Calculated properties

| Compound | Space group | Case | Functional | Remark | Result | expt. |
|---|---|---|---|---|---|---|
| ZrNiCuIn intermetallic | F-43m | - | r2SCAN meta-GGA | - | calculated band gap E_g 0.00 eV | - |
| BaSrCdAs2 | Cmc21 | -3% biaxial strain in the (001) plane | HSEsol | without LO-TO splitting | top zone-centre optical mode 202 cm^-1 | - |
| Y3NiLi2Al3 intermetallic | P-62m | at the lattice parameters of Y3NiZn2Al3 | r2SCAN meta-GGA | doubtful: a missing or small moment may come from starting with too little spin, or none | basal-plane ρ_e-ph at 300 K 85.19 μΩ·cm; c-axis electron-phonon resistivity at 300 K 56.84 μΩ·cm; electron-phonon coupling strength λ 0.511; mean free path of electrons at 300 K 2.455 nm | - |
| Cu2 O4 Si1 | I-42d | +0.8% biaxial strain parallel to (001) | PET-OMat-S (machine-learned potential) | - | total energy per atom referenced to zero strain 0.663 meV per atom; mean in-plane stress σ_∥ (positive = tensile) 1.240 GPa | - |
| ScW5 intermetallic | Cmmm | - | DFT (PBEsol) | - | ρ(300 K) 11.0 μΩ·cm | - |
| AuAlS2 (gold aluminum sulfide) | R-3m | - | HSE06 hybrid DFT | - | calculated band gap E_g 2.51 eV | - |
| A15 V3Au | - | -2.4% biaxial strain parallel to (001) | MACE-MPA-0 (machine-learned potential) | - | wavenumber of the lowest-lying optical phonon at the Brillouin zone centre (negative if imaginary) 71.30 cm^-1 | - |
| Cl3 P1 Sr3 | Pm-3m | - | r2SCAN meta-GGA | without LO-TO splitting | top zone-centre optical mode 230 cm^-1 | - |
| Ca1 S5 Se3 Zn7 | P3m1 | - | r²SCAN+rVV10 | - | enthalpy of formation -1.03 eV atom⁻¹ | - |
| Ag2 Pb1 S3 Se1 Si1 | P1 | - | r2SCAN meta-GGA | - | enthalpy of formation -0.52 eV atom⁻¹ | - |
| Ga1 In3 P3 Sb1 | R3m | - | HSE06 hybrid DFT | - | enthalpy of formation -0.31 eV atom⁻¹ | - |
| MgCdNb2S7 (magnesium cadmium niobium sulfide) | C2 | - | WC | - | enthalpy of formation -0.90 eV atom⁻¹ | - |
| Ir3Au intermetallic | R-3m | -1% biaxial strain parallel to (0001) | DFT (PBEsol) | without LO-TO splitting | top zone-centre optical mode 206 cm^-1 | - |
| CoCu2 | P-62m | - | vdW-DF-cx | - | magnetic moment per atom 0.52 μB per atom | - |
| Al4 P3 Sb1 | R3m | +2.4% strain along [0001], no Poisson relaxation | SOGGA | - | N(E) within ~0.2 eV of E_F 0.082 states/eV per atom; total energy per atom referenced to zero strain 5.670 meV per atom; uniaxial stress (tension positive) 3.404 GPa | - |
| Sn3GeSi2 | Imm2 | - | PET-OMAD-S (machine-learned potential) | - | volume per atom 27.3 Å³ per atom | - |
| Co2Pt2Al intermetallic | C2/m | - | TASK | - | N(E) within ~0.2 eV of E_F 0.627 states/eV per atom; spin polarization near E_F -52.39 %; maximum local spin moment 1.993 Bohr magnetons | - |
| Ga2Al3P5 (gallium aluminum phosphide) | Imm2 | - | r2SCAN meta-GGA | - | volume per atom 20.4 Å³ per atom | - |
| Cl4 Ga1 Mo1 O1 | C2 | - | r2SCAN meta-GGA | - | magnetic moment per atom 0.14 μB per atom | - |
| KLiI2 (potassium lithium iodide) | Cmcm | - | r2SCAN meta-GGA | - | average high-frequency dielectric constant 2.939; n_∞ (orientational average) 1.714 | - |
| WNbSi4 (tungsten niobium silicide) | P4/nmm | - | HSE06 hybrid DFT | - | enthalpy of formation -0.44 eV atom⁻¹ | - |
| Ti3Au intermetallic | P4/mmm | +2% biaxial strain parallel to (001) | PET-OMAD-S (machine-learned potential) | - | volume per atom 16.6 Å³ per atom | unstrained Ti3Au (Pm-3m): volume 17.83 Å³/atom (diffraction) |
| Ge1 Pd6 Si2 | P-6 | - | r2SCAN meta-GGA | - | enthalpy of formation -0.65 eV atom⁻¹ | - |
| LaAuSi2 (lanthanum gold silicide) | R-3m | - | DFT-LDA | - | N(E) within ~0.2 eV of E_F 0.208 states/eV per atom; Fermi velocity averaged over the Fermi surface 4.580 10⁵ m/s | - |